Computed values

Formula, Symmetry, System, lab value, Theory, Remark, Result
Al2AsP, P-4m2, -, -, r2SCAN, -, average electronic part of the relative permittivity 7.754; long-wavelength index of refraction (isotropic average) 2.785
NaCl-type ScP(001) slab, -, 13.3 Å thick film, -, PBE, -, surface formation energy 0.75 J/m^2
Sn2S3Se, R-3m, "Bi substituting for Se, 1 in 4", -, PBE, doubtful: it includes the strain energy of another functional's geometry, substitution energy 1.60 eV
CaCu5-type LaCu5, -, "Au_Cu defect (8-fold site), 10% Au-doped", -, r2SCAN, -, mean density of states in a window of roughly ±0.4 eV centred on EF 0.566 states/eV per atom
C1 Hf5 N2 P2, "Cm, no. 8", -, -, r2SCAN, -, ΔEf -1.37 eV atom⁻¹
O2 Si1, "P1, no. 1", -, O2 Si1 (amorphous): band gap = 8.8 eV (photoconductivity threshold taken as the gap), PBEsol, -, calculated width of the largest electronic gap close to EF 5.759 eV; calculated energy gap between occupied and unoccupied states 5.759 eV
orthorhombic MgSiN2(100) slab, "Pna21, no. 33", 10.6 Å thick film, -, PBE0@PBE, -, ionization potential (IP) 6.10 eV
TaWTe4, P-6m2, "neutral W interstitial, 24-atom cell, from the pure elements", -, r²SCAN+rVV10, doubtful: it includes the strain energy of another functional's geometry, E_f 2.60 eV
Hf1 N2 W1(11-20) slab, "P-6m2, no. 187", 4.4 Å thick film, -, PBE, -, mean nearest-neighbour (NN) spacing 2.103 Å; z_max − z_min of the slab's atomic positions 2.979 Å; separation of the closest pair of atoms 2.031 Å
Al1 Ga1 K1 Na1 Te4, "I222, no. 23", -, -, PBEsol, doubtful, average electronic part of the relative permittivity 8.145; long-wavelength index of refraction (isotropic average) 2.854
Co1 Fe1(010) slab, "Cmmm, no. 65", 12.0 Å thick film, -, PBEsol, -, surface formation energy 2.64 J/m^2
Al1 In3 N6 Sc2, "P2/m, no. 10", -, -, PBEsol, -, volume per atom 11.5 Å³ per atom
Pd4 Y3, "R-3, no. 148", -, -, rev-vdW-DF2, -, mean density of states in a window of roughly ±0.4 eV centred on EF 0.526 states/eV per atom
La1 P2 Ru2, "I4/mmm, no. 139", "Sb_P defect, 1 of 10 replaced", -, PBEsol, -, mean density of states in a window of roughly ±0.4 eV centred on EF 0.495 states/eV per atom
Au5 Cu1 Sn6, "P-3m1, no. 164", -, -, SevenNet-l3i5 (machine-learned potential), -, softest optical mode frequency at q = 0 (negative if unstable) 21.69 1/cm
Mg2 S3 Zn1, "Immm, no. 71", "Au_Zn defect, 1 of 5 replaced", -, revPBE+D3, doubtful: it includes the strain energy of another functional's geometry, substitution energy 1.96 eV
In1 Te1, "R3m, no. 160", -, In1 Te1 (Fm-3m): volume = 29.22 Å³/atom (diffraction), PBE+D3(BJ), -, volume per atom 35.2 Å³ per atom
β-GaSe, P63/mmc, "Bi substituting for Se, under -0.8% of biaxial strain in the (0001) plane, 6.25% Bi", -, optB86b-vdW, "doubtful: the moment doesn't fit the electron count, so bands are partly filled on this k-mesh", net spin magnetic moment per cell 0.556 μ_B; highest spin moment of any atom 0.161 μ_B
Hf1 O2, -, "thin film exposing the (101) face, ca. 9 Å thick, outermost oxygen exchanged for selenium", -, HSE06@PBE, -, E_vac − E_CBM 3.90 eV
S1 Se1 W1, "P-6m2, no. 187", "V_W^× defect (next to 6 S), supercell size: 24 atoms, reference: pure elements", -, PET-OMat-S+D3(BJ) (machine-learned potential), -, E_f 6.05 eV
fcc Pt(110) slab, -, 6.9 Å thick film, Pt (Fm-3m): mean surface energy = 2.28 J/m² (solid at melting point), MACE-MPA-0 (machine-learned potential), -, surface formation energy 1.97 J/m^2
Hf1 Ir2 Si4 Ti1, "Pm, no. 6", "V_Si^× defect (site 4 of 4), calculated in a cell of 32 atoms", -, PBEsol, -, mean density of states in a window of roughly ±0.4 eV centred on EF 0.543 states/eV per atom
Zr2BC, R-3m, "(10-10) surface, 5.8 Å film", -, WC, -, mean density of states in a window of roughly ±0.2 eV centred on EF 0.693 states/eV per atom
Ba2NbSnO6, P4/mmm, -, -, RPBE, doubtful, mean density of states in a window of roughly ±0.4 eV centred on EF 0.198 states/eV per atom